First-principles data

| formula | symmetry | case | theory | remark | result | experiment |
|---|---|---|---|---|---|---|
| Ti3MoN2 | Imm2 | +3% uniaxial deformation along [001], cell otherwise fixed | GGA-PBEsol | - | density of states within about 0.2 eV of the Fermi level 0.690 states/eV per atom; energy relative to the unstrained cell 8.853 meV/atom; uniaxial stress, positive in tension 7.869 GPa | - |
| beta-quartz GeO2 | P6_222 | - | HSE06@PBE | - | calculated band gap 5.1 eV | GeO2 (rutile, P42/mnm): band gap 4.68 eV (10 K, optical absorption) |
| Y2GaAlO6 | Cm | - | SevenNet-l3i5+D3(BJ) (machine-learned potential) | - | formation energy -2.9 eV/atom | - |
| Zr3GeO8 | Pmmm | - | r²SCAN | - | formation energy -3.2 eV/atom | - |
| AgAl5S8 | F-43m | - | PBE+D3(BJ) | - | calculated smallest direct gap 1.478 eV | - |
| EuCo12C6 | R-3m | - | PBE+U | - | formation energy 0.1 eV/atom | - |
| Gd3AlB | Pm-3m | constrained to the Gd3AlC lattice | GGA-PBE | - | magnetic moment 4.3 μB/atom | - |
| Bi2AuAlSe5 | P3m1 | - | LDA | doubtful | density of states within about 0.2 eV of the Fermi level 0.170 states/eV per atom | - |
| ordered Mg0.2Cd0.8O | I-4m2 | - | PET-OMat-S (machine-learned potential) | - | shear modulus (Hill average) 22.60 GPa; Young's modulus (Hill average) 62.82 GPa; elastic constant C11 133.8 GPa; elastic constant C12 62.19 GPa; elastic constant C13 88.82 GPa; elastic constant C33 106.8 GPa | - |
| LuYTa2O8 | C2 | constrained to the ScYTa2O8 lattice | MACE-MPA-0 (machine-learned potential) | without LO-TO splitting | highest zone-center phonon 804 cm-1 | - |
| CsCl-type CaHg | Pm-3m | - | GGA-PBEsol | - | volume 26 Å³/atom | - |
| ordered Ta0.5Nb0.5P | P4/mmm | - | PET-OMAD-S (machine-learned potential) | without LO-TO splitting | highest zone-center phonon 371 cm-1 | - |
| BaMnSb2 | I4/mmm | - | GGA-PBE | - | volume 31 Å³/atom | volume 31.22 Å³/atom (diffraction) |
| Pb4SnTe5 | C2/m | - | GFN1-xTB (tight binding) | - | volume 29 Å³/atom | - |
| Fe | Fm-3m | FM spin arrangement | GGA-PBEsol | - | density of states within about 0.4 eV of the Fermi level 1.654 states/eV per atom; spin polarisation near the Fermi level -2.12 % | - |
| Zr3Si3C4Ge2 | P3m1 | - | LDA | doubtful: it includes the strain energy of another functional's geometry | formation energy 0.0 eV/atom | - |